Formula; Symmetry; System; Method; Remark; Result; lab value
FeBi₂ScO₆; R3, no. 146; point defect Cl_O (site 1 of 2), 16.7% Cl; mBJ; not the ground state; "net spin magnetisation per cell 4 μB; maximum site-projected spin moment 3.680 μB"; -
Cs₂TeCl₆ (cesium hexachlorotellurate(IV)); Fm-3m, no. 225; (1 1 1) surface, 17.4 Å film; HSE06@PBE; -; calculated VBM–CBM gap 3.25 eV; bulk Cs2TeCl6 (Fm-3m): optical gap = 2.51 eV (powder, optical absorption edge)
Zn₂SrBaO₂S₂; Amm2, no. 38; -; PET-OMat-S (machine-learned potential); -; volume per atom 19.2 Å³/atom; -
MgCd4Se5; Cm; neutral Mg-on-Cd antisite (site 3 of 4), 30-atom cell, from the pure elements; revPBE+D3; doubtful: it includes the strain energy of another functional's geometry; ΔEf -1.26 eV; -
SnC₂Si₂; Cm, no. 8; -; MS2; doubtful: it includes the strain energy of another functional's geometry; E_f 0.56 eV per atom; -
CuAlTe₂ (copper aluminium ditelluride); I-42d, no. 122; (1 1 0) surface, 4.2 Å film; WC; doubtful: it includes the strain energy of another functional's geometry; surface energy per unit area 0.37 J/m²; -
geikielite (MgTiO3); R-3; (11-20) surface, 10.1 Å film; DFT (PBEsol); -; "average nearest-neighbor distance 1.884 angstrom; slab thickness d between the centres of the outermost atoms 9.493 angstrom; closest atom–atom distance 1.742 angstrom"; -
Sc2Ge2Te5; P-3m1; neutral Te-on-Ge antisite, 36-atom cell; rev-vdW-DF2; doubtful: the moment doesn't fit the electron count, so bands are partly filled on this k-mesh; "net spin magnetisation per cell 1.744 μB; maximum site-projected spin moment 0.378 μB"; -